DFT results

SnGe2SeTe2 (P3m1) was studied in PBE, where its theoretical bandgap equals 0.51 eV.

A freestanding sheet of BiSb3SeTe5 (Cm) (1-layer-thick film) was studied in HSE06@PBE, where its theoretical bandgap equals 1.04 eV.

a (110)-oriented tetragonal AgInSe2 surface (8.8 Å thick layer) was studied in HSE06, where its theoretical bandgap equals 1.87 eV. Experiment gives bulk AgInSe2 (chalcopyrite, I-42d) a band gap of 1.24 eV (direct).

Within r2SCAN, a (11-20)-oriented In2Bi surface (P-6m2) (5.4 Å thick layer) is found to have a theoretical bandgap of 0.00 eV.

Within LDA, a (11-20)-oriented Hg2AsI surface (R3m) (4.5 Å thick layer) is found to have a theoretical bandgap of 1.96 eV.

Within PBEsol, a (11-20)-oriented LaYO3 surface (P3m1) (7.6 Å thick layer) is found to have a theoretical bandgap of 2.90 eV.

Within rev-vdW-DF2, Ga3Ge2 (R-3m) is found to have a theoretical bandgap of 0.00 eV.

A (111) slab of diamond (C) (hydrogen-terminated film, 10.3 Å thick) was studied in PBEsol, where its theoretical bandgap equals 2.81 eV. In experiments on C (diamond, Fd-3m), the band gap is 5.47 eV (undoped).

a (010)-oriented M'-YTaO4 surface (P2/c) (5.5 Å thick layer) was studied in HSE06@PBE, where its theoretical bandgap equals 6.61 eV. In the lab, YTaO4 (P2/c) shows an optical gap of 5.1 eV (at an unstated temperature, from absorption and luminescence, on a powder).

The (11-20) surface of CdZnSSe (P3m1) (8.0 Å film) was studied in HSE06@PBE, where its theoretical bandgap equals 2.79 eV. Experimentally, Cd0.5Zn0.5S0.5Se0.5 (wurtzite, P63mc) has a band gap of 2.43 eV (film, 300 K, optical transmission).

In2Al6As5N3 (Pm) was studied in r2SCAN+D4, where its theoretical bandgap equals 0.00 eV.

Within PBEsol, Pt2CdIn3Zn2 (I4mm) is found to have a theoretical bandgap of 0.00 eV.

Within HSE06, a (010)-oriented TaNbAs4 surface (Cm) (6.7 Å thick layer) is found to have a theoretical bandgap of 0.00 eV.

Within PBE, the (001) surface of Si (Ia-3) (6.7 Å film, hydrogen-capped) is found to have a theoretical bandgap of 0.74 eV. In experiments on bulk Si (Ia-3), the band gap is 0.03 eV (far-infrared transmission).

Within PBEsol, a (101)-oriented Cr2In surface (I4/mmm) (8.6 Å thick layer) is found to have a theoretical bandgap of 0.00 eV.

a (100)-oriented theta-Al2O3 surface (11.6 Å thick layer) was studied in HSE06@PBE, where its theoretical bandgap equals 6.28 eV. When bulk Al2O3 (θ, C2/m) is measured, the band gap is 7.4 eV.

a (100)-oriented BaCdPF surface (P4/nmm) (10.9 Å thick layer) was studied in HSE06, where its theoretical bandgap equals 1.66 eV.

Within PBE, TiO2 (Pnma) is found to have a theoretical bandgap of 3.19 eV. Measurements on TiO2 (phase not stated) find a band gap of 3.0 eV (bulk).

a (010)-oriented orthorhombic CaCl2 surface (Pnnm) (16.0 Å thick layer) was studied in HSE06@PBE, where its theoretical bandgap equals 6.85 eV. When bulk CaCl2 (Pnnm) is measured, the band gap is 10.5 eV (single crystal, XPS and quantum yield).

beta-Si3N4 was studied in RPBE+D3(BJ), where its theoretical bandgap equals 4.23 eV. Experiment gives Si3N4 (amorphous) a band gap of 5.0 eV (stoichiometric).

Within HSE06, a (110)-oriented Al3PN2 surface (Cmc2_1) (5.0 Å thick layer) is found to have a theoretical bandgap of 2.87 eV.

a (110)-oriented HfSiO4 surface (I4_1/amd) (7.0 Å thick layer) was studied in PBEsol, where its theoretical bandgap equals 4.11 eV. In the lab, bulk HfSiO4 (amorphous) shows a band gap of 6.0 eV.

Within HSE06, SnHfGeSiO8 (Pmmm) is found to have a theoretical bandgap of 3.00 eV.

Within rSCAN, GeSiO4 (Cmmm) is found to have a theoretical bandgap of 3.90 eV.